DFT (r2SCAN) gives the (11-20) facet of SnSiGe<sub>2</sub> (R3m, rhombohedral) (4.1 Å layer with hydrogen surface passivation) a computed E<sub>g</sub>^dir of 2.260 eV. optB88-vdW gives CsSnICl<sub>2</sub> (P4/mmm, tetragonal) a harmonic average of the effective mass of holes over crystal directions of 0.092 m0, a polycrystalline shear modulus in the Voigt-Reuss-Hill approximation of 8.99 GPa, a VRH-averaged elastic modulus E of 23.64 GPa, an ω<sub>max</sub>(Γ) of the simulation cell of 72.58 cm⁻¹, a polycrystalline Poisson's ratio ν (Hill average) of 0.315 and a polycrystalline P-wave velocity of 2.994 km/s. LAK gives AlIn<sub>3</sub>Ga<sub>2</sub>As<sub>6</sub> (P1, triclinic) (remark: doubtful: it includes the strain energy of another functional's geometry) a formation energy of -0.46 eV atom⁻¹. hybrid DFT (HSE06) predicts that the (110) surface of zinc-blende HfC (F-43m) (10.7 Å film) has a conduction band minimum below the vacuum level of 2.77 eV. SCAN predicts that the (110) surface of KAg3Se2 (C2/m) (8.5 Å film) (remark: doubtful: it includes the strain energy of another functional's geometry) has a surface formation energy of 0.26 J m⁻². DFT-PBEsol gives the (11-20) facet of FeSe (P6<sub>3</sub>/mmc, hexagonal) (slab thickness = 5.6 Å) a work function φ of 4.82 eV. As measured, FeSe (P4/nmm) has a work function of 5.05 eV (on the (001) face, by laser photoemission, on a cleaved crystal). DFT-PBEsol gives the (0001) facet of B<sub>6</sub>As (R-3m, rhombohedral) (slab thickness = 7.9 Å) an avg. NN distance r<sub>NN</sub> of 1.745 Å, a slab thickness between the outermost nuclei of 6.414 Å and a closest atom–atom distance of 1.588 Å. DFT (r2SCAN) gives Na<sub>4</sub>Mg<sub>4</sub>Sb<sub>3</sub>P (Cm, monoclinic) a formation energy of -0.50 eV atom⁻¹. DFT-PBEsol gives the (10-10) facet of HfZr<sub>2</sub>N<sub>3</sub> (P-3m1, trigonal) (slab thickness = 8.3 Å) an avg. NN distance r<sub>NN</sub> of 2.140 Å, a slab thickness between the outermost nuclei of 7.037 Å and a closest atom–atom distance of 2.020 Å. HSE06@PBE predicts that HfZrO<sub>4</sub> (Pc, monoclinic) has a computed band-gap energy of 5.95 eV. RPBE gives the (001) surface of rock-salt CaSe (Fm-3m) (14.9 Å film) a valence band maximum below the vacuum level of 4.59 eV. PET-OMat-S (machine-learned potential) gives Ta incorporated on the vanadium sublattice in cubic Laves phase ZrV<sub>2</sub> (1 out of 16) a substitution energy E<sub>sub</sub> of 0.05 eV. DFT-PBEsol gives the (0001) facet of hcp Al (P6<sub>3</sub>/mmc, hexagonal) (slab thickness = 7.0 Å) (remark: doubtful: it includes the strain energy of another functional's geometry) a surface formation energy of 0.87 J m⁻². Measurements on Al (Fm-3m) find a mean surface energy of 1.14 J/m² (in ultra high vacuum or helium). HSE06@PBE predicts that the (100) facet of Zn<sub>3</sub>O<sub>2</sub>S (Imm2, orthorhombic) (slab thickness = 5.2 Å) has a conduction band minimum below the vacuum level of 3.91 eV. DFT-PBE predicts that an isolated sheet of HfZrSeS<sub>3</sub>O<sub>2</sub> has an avg. NN distance r<sub>NN</sub> of 2.118 Å, a vertical distance between the top and bottom atoms of 6.280 Å, a lattice parameter a of 3.529 Å, a unit cell dimension b of 5.035 Å, an average nearest-neighbor distance for sulfur atoms of 2.326 Å and an average nearest-neighbor distance for oxygen atoms of 1.826 Å. DFT-PBE predicts that Ta substituting for W in ZnWO4 (P2/c) (1 in 4) has a total magnetic moment per cell of 0.977 μB and a largest single-site spin moment (m<sub>max</sub>) of 0.108 μB. rev-vdW-DF2 predicts that SnGeSeTe (Pmc2<sub>1</sub>, orthorhombic) has an electron band mass of 0.18 m0. DFT-PBE gives wurtzite AlP (P6<sub>3</sub>mc, hexagonal) a computed band-gap energy of 1.96 eV. Experimentally, AlP (cubic, F-43m) has a band gap of 2.42 eV. PET-OMat-S (machine-learned potential) gives Sn3CGe2 (P3m1) a formation energy of 0.48 eV atom⁻¹. DFT-PBE predicts that Te incorporated on the Se sublattice in Cu<sub>3</sub>Se<sub>2</sub> (Cm, monoclinic) (1 out of 12) has a lattice parameter a of 9.107 Å, a unit cell dimension b of 9.044 Å, a c-axis length of 4.410 Å, an avg. dopant–NN distance (6 neighbors) of 2.612 Å and a relative variation of the volume per atom of 1.442 %. rev-vdW-DF2 predicts that an isolated sheet of Ge<sub>2</sub>MnTe<sub>4</sub> (R3m, rhombohedral) (2-layer slab) has a N(E) within ~0.2 eV of E<sub>F</sub> of 0.474 states/eV per atom, a spin polarization around the Fermi energy of 10.68 % and a largest single-site spin moment (m<sub>max</sub>) of 3.243 μB. DFT-PBEsol predicts that SiGe<sub>3</sub>N<sub>4</sub>O<sub>2</sub> (P1, triclinic) (remark: doubtful) has a harmonic average of the effective mass of holes over crystal directions of 2.507 m0. rev-vdW-DF2 gives a neutral Se vacancy in NbWSe2Te2 (P-6m2) (24-atom cell) a mean radial displacement of the defect's first coordination shell (positive outward) of 0.210 Å and a largest displacement of a host atom of 0.455 Å. PBE+D3(BJ) predicts that the (010) facet of GeSiN<sub>2</sub>O (Cc, monoclinic) (slab thickness = 5.7 Å) (remark: doubtful: it includes the strain energy of another functional's geometry) has a surface formation energy of 1.95 J m⁻². DFT-PBEsol predicts that La<sub>3</sub>CuGeSe<sub>7</sub> (P6<sub>3</sub>, hexagonal) has a lattice parameter a of 10.63 Å and a c-axis length of 6.083 Å. In experiments on it, a = 10.62 Å (hexagonal). HSE06@PBE gives Cs<sub>3</sub>BiSbBr<sub>9</sub> (P3m1, trigonal) a computed band-gap energy of 2.75 eV. DFT-PBE gives an isolated sheet of α-TiCl<sub>3</sub> (2-layer slab) a work function φ of 5.21 eV. DFT (LDA) predicts that W<sub>3</sub>MoSe<sub>6</sub>Te<sub>2</sub> (Pmm2, orthorhombic) has a computed widest band gap in the vicinity of the Fermi level of 0.711 eV and a computed HOMO-LUMO gap of 0.711 eV. DFT (r2SCAN) gives PbSrNb<sub>2</sub>O<sub>6</sub> (I-42m, tetragonal) a N(E) within ~0.2 eV of E<sub>F</sub> of 0.329 states/eV per atom. DFT-PBE predicts that NiAgCu<sub>2</sub>Al<sub>2</sub> (P4mm, tetragonal) has a formation energy of -0.23 eV atom⁻¹. optB88-vdW predicts that neutral S on the Pt site (site 1 of 3) in Pt<sub>3</sub>SSe<sub>5</sub> (P3m1, trigonal) (supercell size: 36 atoms) has a N(E) within ~0.4 eV of E<sub>F</sub> of 0.242 states/eV per atom. DFT-PBE gives neutral S on the Se site (next to 3 Cd and 1 Zn) in Cd<sub>3</sub>ZnS<sub>2</sub>Se<sub>2</sub> (P3m1, trigonal) (supercell size: 32 atoms) a mean radial displacement of the defect's first coordination shell (positive outward) of -0.083 Å and a largest displacement of a host atom of 0.113 Å.